[DFT (r2SCAN)] LaCeOs2P2O2 [P4mm]: La 5d orbital occupancy per atom = 1.4, EF-referenced center of mass of the occupied La 5d partial DOS = -4.30 eV, La 4f orbital occupancy per atom = 0.2, EF-referenced center of mass of the occupied La 4f partial DOS = -3.35 eV, Ce 5d orbital occupancy per atom = 1.5, EF-referenced center of mass of the occupied Ce 5d partial DOS = -4.42 eV
[r²SCAN+rVV10] K2HgSnTe4 [I-42m]: Sn 5p orbital occupancy per atom = 2.3, Te 5s orbital occupancy per atom = 1.8, barycentre of the filled part of the Te 5s band referenced to the valence band edge Ev = -10.33 eV, Te 5p orbital occupancy per atom = 4.7, barycentre of the filled part of the Te 5p band referenced to the valence band edge Ev = -1.57 eV
[hybrid DFT (HSE06)] orthorhombic black elemental phosphorus: computed electronic band gap = 0.40 eV [experiment: band gap = 0.3 eV (A17)]
[r²SCAN+U] Ba2Ni3Fe8Sb2O22 [C2/m]: VBM offset between the two spin channels = 0.41 eV, opposite-spin conduction band edge above the CBM = 0.62 eV
[r²SCAN+U] AgCoInF6 [P-31c]: net magnetization = 0.33 μ_B/atom
[r²SCAN+rVV10] C4H4N8 [P21/c]: C 2p orbital occupancy per atom = 2.5, barycentre of the filled part of the C 2p band referenced to the valence band edge Ev = -5.01 eV, H 1s orbital occupancy per atom = 0.7, barycentre of the filled part of the H 1s band referenced to the valence band edge Ev = -6.51 eV, N 2p orbital occupancy per atom = 3.2, barycentre of the filled part of the N 2p band referenced to the valence band edge Ev = -4.00 eV
[r²SCAN+rVV10] PbRhH2F8 [C2/m]: H 1s orbital occupancy per atom = 0.3, barycentre of the filled part of the H 1s band referenced to the valence band edge Ev = -7.96 eV, F 2p orbital occupancy per atom = 5.5, barycentre of the filled part of the F 2p band referenced to the valence band edge Ev = -4.18 eV
[DFT (r2SCAN)] Pd6PtAl [P4/mmm]: density of states at the Fermi level with spin-orbit coupling = 1.22 per eV per atom
[DFT (r2SCAN)] Ca12MgZn6 [Im-3]: mean atoms-in-molecules (AIM) charge on Ca = 1.19 e, mean atoms-in-molecules (AIM) charge on Mg = -3.24 e, mean atoms-in-molecules (AIM) charge on Zn = -1.85 e
[r²SCAN+U] MnRhGeO6 [P42nm]: effective DOS Nv (T = 300 K) = 3.3e+20 cm^-3, VB1–VB2 splitting in the spin channel of the VBM = 0.00 eV, energy offset to the valence-band maximum of the other spin channel = 0.30 eV
[r²SCAN+rVV10] La3MgO [Cmmm]: distance between the nearest lanthanum and oxygen atoms = 2.51 Å, nearest-neighbour spacing d(Mg–Mg) = 3.51 Å
[DFT (r2SCAN)] Ba2SrCaPt [P4/mmm]: Ba 5p orbital occupancy per atom = 6.0, EF-referenced center of mass of the occupied Ba 5p partial DOS = -14.08 eV, Pt 5d orbital occupancy per atom = 9.5, EF-referenced center of mass of the occupied Pt 5d partial DOS = -2.91 eV
[r²SCAN+U] Co2V2O7 [P21/c]: electron effective mass in a direction tilted 3 degrees from the c axis = 10 m_e, me*[010] = 22 m_e
[DFT (r2SCAN)] Ti4GaCN2 [P63/mmc]: heat of formation = -1.41 eV per atom
[DFT (r2SCAN)] triclinic CaSi2O5: average Bader volume per Ca atom = 11.3 Å^3, average Bader volume per Si atom = 2.7 Å^3, average Bader volume per O atom = 13.2 Å^3
[DFT (r2SCAN)] Er5Ga3 [P63/mcm]: Fermi-level density of states = 0.91 per eV per atom
[r²SCAN+U] In3UCl7 [Cm]: effective DOS Nv (T = 300 K) = 1.3e+19 cm^-3, VB1–VB2 splitting in the spin channel of the VBM = 0.37 eV, energy offset to the valence-band maximum of the other spin channel = 0.19 eV
[r²SCAN+rVV10] C8H8I2 [P21/c]: mean atomic volume = 12.6 Å³/atom [experiment: volume = 12.92 Å³/atom (89 K, diffraction)]
[DFT (r2SCAN)] BaSr2Au4 [I-42d]: mean atoms-in-molecules (AIM) charge on Ba = 1.33 e, mean atoms-in-molecules (AIM) charge on Sr = 1.42 e, mean atoms-in-molecules (AIM) charge on Au = -1.04 e
[r²SCAN+rVV10] CsCuSeBr6 [C2]: DOS effective mass md* of the conduction band = 8.4 m_e, NC (300 K) = 6.1e+20 cm^-3, splitting between the lowest and second-lowest conduction bands = 0.11 eV, hole effective mass mp* = 16 m_e, hole density-of-states effective mass = 11 m_e, effective DOS Nv (T = 300 K) = 9.2e+20 cm^-3
[r²SCAN+rVV10 shifted to the HSE06 gap] C18H30Br2N6O8 [P-1]: index of refraction at 51° to the b-axis for a wavelength of 589 nm = 1.55, index of refraction at 589 nm for light polarized 30° from the c-axis = 1.87, n (λ = 589 nm, E at 38° to a) = 2.11
[DFT (r2SCAN)] ScPd2In2 [P-3m1]: ρλ along the worst axis = 22.6 ×10⁻¹⁶ Ω m²
[DFT (r2SCAN)] HfCoP [P21/m]: distance between the nearest cobalt and phosphorus atoms = 2.28 Å, distance between the nearest hafnium and phosphorus atoms = 2.54 Å
[DFT (r2SCAN)] Hf4SnC2S [P-6m2]: computed electronic band gap = 0.00 eV